Calculated properties

DFT-PBE gives TaWSe<sub>4</sub> in Cmmm a computed band gap of 0.00 eV.
DFT-PBE gives Ag<sub>2</sub>AuBi in F-43m a formation energy of 0.09 eV/atom.
DFT (LDA) predicts that NaBH<sub>4</sub> in P4<sub>2</sub>/nmc (started as P-421c) has a volume of 8.1 Å³/atom.
DFT-PBE predicts that rhombohedral Sb (-0.75% uniaxial strain along [0001]) (remark: without LO-TO splitting) has a highest zone-center phonon of 144 cm-1. In experiments on unstrained Sb (R-3m), the highest zone-centre phonon is 150.8 cm⁻¹ (single crystal, 290 K, femtosecond pump-probe reflectivity).
DFT-PBEsol gives TaNb5P6 in P-6 a volume of 17.6 Å³/atom.
RPBE+D3 predicts that cubic GaP (+2.4% biaxial strain in the (001) plane) has a volume of 21.6 Å³/atom. Experimentally, unstrained GaP (F-43m) has a volume of 20.24 Å³/atom (diffraction).
PBE0@PBE gives ordered W<sub>0.25</sub>Mo<sub>0.75</sub>S<sub>2</sub> in P-6m2 (-1% biaxial strain in the (0001) plane) a computed smallest direct gap of 3.081 eV.
r2SCAN+D3(BJ) predicts that t-Se (+2% biaxial strain in the (0001) plane, other dimensions held) has an energy relative to the unstrained cell of 0.467 meV/atom and a mean in-plane stress, positive in tension of 0.545 GPa.
PET-MAD-S 1.6 (machine-learned potential) predicts that TiTaNb2N4 in P3m1 has a volume of 10.4 Å³/atom.
DFT-r2SCAN gives K2SeBr6 in Fm-3m a volume of 32.0 Å³/atom. Measurements on K2SeBr6 (Fm-3m) find a volume of 30.91 Å³/atom (diffraction).
SCAN predicts that Cu in Fm-3m has a volume of 11.3 Å³/atom. As measured, it has a volume of 11.83 Å³/atom (diffraction).
DFT-PBEsol gives ordered Sn<sub>0.25</sub>Ge<sub>0.25</sub>Si<sub>0.5</sub>O<sub>2</sub> in P321 (P321 order with 100% unlike pairs) a density of 2.852 g/cm³, a mean distance to the nearest neighbour of 1.682 Å, a lattice constant a of 5.236 Å and a lattice constant c of 18.42 Å.
PW91 gives alpha-Ti (+2.4% biaxial strain in the (0001) plane) a volume of 17.7 Å³/atom. As measured, unstrained Ti (P63/mmc) has a volume of 17.66 Å³/atom (diffraction).
r2SCAN+D3(BJ) predicts that TiF<sub>2</sub>Cl<sub>2</sub> in Cmmm has a lattice constant a of 3.885 Å, a lattice constant b of 14.89 Å, a lattice constant c of 3.882 Å, a density of 2.318 g/cm³, a mean distance to the nearest neighbour of 2.055 Å and a shortest distance from Ti to its first shell of neighbours of 1.941 Å.
PBE+D3(BJ) predicts that SnSeTe in Pm has a volume of 27.8 Å³/atom.
DFT-PBE predicts that alpha-Zr in P63/mmc (+1% biaxial strain in the (10-10) plane) (remark: without LO-TO splitting) has a highest zone-center phonon of 142 cm-1.
DFT-HSE06 gives a 2D sheet of BiSbSe<sub>3</sub> (-1.2% biaxial strain in its plane) a computed band gap of 1.26 eV.
DFT-r2SCAN gives C<sub>7</sub>Si<sub>5</sub> in Cm a density of 3.185 g/cm³, a mean distance to the nearest neighbour of 1.730 Å, a lattice constant a of 13.14 Å, a lattice constant b of 2.893 Å, a lattice constant c of 6.305 Å and a β of the conventional cell of 102.4 °.
DFT-r2SCAN predicts that Ga<sub>2</sub>NSb in P-4m2 has a density of states within about 0.2 eV of the Fermi level of 0.411 states/eV per atom and a mean Fermi velocity of 6.893 10⁵ m/s.
DFT-PBEsol gives TaNbO<sub>5</sub> in Pmn2<sub>1</sub> (+3% uniaxial strain along [001]) an energy relative to the unstrained cell of 8.210 meV/atom and a uniaxial stress, positive in tension of 6.416 GPa.
HSE06@PBE predicts that ordered Sn<sub>0.5</sub>Si<sub>0.5</sub>O<sub>2</sub> in Cc (+2.4% uniaxial strain along [010]) has a computed smallest direct gap of 5.080 eV.
DFT-r2SCAN predicts that LaBiAl<sub>2</sub>O<sub>6</sub> in P4<sub>2</sub>/mcm has a hole mass (harmonic mean over directions) of 0.958 m_e.
SCAN predicts that K<sub>3</sub>SbTe<sub>4</sub> in I-43m has a formation energy of -0.77 eV/atom.
DFT-r2SCAN gives Cs<sub>2</sub>ReCl<sub>6</sub> in Fm-3m an electron effective mass of 1.86 m_e.